First-principles data

Experimentally, Sr (phase not stated) has a Debye temperature of 147 K (low temperature limit). PET-OMAD-S (machine-learned potential) predicts that monoclinic strontium (space group #12) has a Debye temperature from elastic constants of 132.4 K.

PBE gives trigonal Cu2Co3 (space group #164) (using the Cu2Al3 cell parameters) an average nearest-neighbor distance of 2.477 angstrom and an average first-shell bond length around the Co site of 2.702 angstrom.

PBE+D3(BJ) predicts that rhombohedral Zn2NCl (space group #160) (ε_biax = -2% in the (0001) plane) has a mean atomic volume of 16.0 Å^3/atom.

PBE predicts that monoclinic Ga3As2Sb (space group #6) (remark: doubtful) has a Debye temperature from elastic constants of 288.4 K.

When Na2Te (Fm-3m) is measured, the volume is 32.42 Å³/atom (diffraction). PET-OMAD-S (machine-learned potential) predicts that Na2Te (space group Fm-3m) has a mean atomic volume of 31.8 Å^3/atom.

WC gives tetragonal TlInSSe (space group #123) a D(E) averaged from about 0.2 eV below to about 0.2 eV above EF of 0.499 states/eV per atom and a Fermi velocity averaged over the Fermi surface of 7.263 10⁵ m/s.

PBEsol predicts that a sheet of Hf2Pt2Se3S5 has a unit cell dimension a of 3.620 angstrom, a b-axis length of 11.99 angstrom, an average nearest-neighbor distance of 2.473 angstrom, a thickness between the outermost atoms of 3.153 angstrom, a shortest Se–X distance (X in the first shell) of 2.470 angstrom and a largest Se–ligand distance in the first coordination shell of 2.670 angstrom.

PBE+D3(BJ) gives TaWS2Se2 (space group P3m1) a mean atomic volume of 19.3 Å^3/atom.

optB88-vdW predicts that monoclinic WMo2N3 (space group #12) (ordered C2/m structure with 50% unlike-atom pairs) has a D(E) averaged from about 0.4 eV below to about 0.4 eV above EF of 0.465 states/eV per atom.

PBEsol+D3(BJ)-ATM predicts that hexagonal ordered InGa0.5Al0.5S3 (space group #187) has a CBM effective mass of 0.11 m_e.

r2SCAN gives NbW (space group Cmmm) a formation energy per atom of -0.04 eV/atom.

SevenNet-l3i5 (machine-learned potential) gives trigonal CaCdZnO3 (space group #156) a mean atomic volume of 15.8 Å^3/atom.

PBEsol+D3 predicts that trigonal ordered In0.75Ga0.25Se (space group #156) (remark: doubtful: the gap is so narrow that the bands may be inverted) has a directional harmonic mean hole mass ⟨1/mh*⟩⁻¹ of 0.096 m_e.

PBE gives HgPbAsBi (space group R3m) a D_calc of 7.781 g/cc, an average nearest-neighbor distance of 2.777 angstrom, a unit cell dimension a of 4.657 angstrom, a c of 23.58 angstrom and an average Pb-site bond length (4 nearest neighbors) of 2.927 angstrom.

PBE+U gives Gd6Ir6As17 (space group I-43m) a net magnetic moment μ of 0.00 μ_B/atom.

rigid-ion Morse (force field) gives CoZnO2 (space group R-3m) (started as R-3m) a ΔE (vs. P3m1 phase) of -66.52 meV atom⁻¹.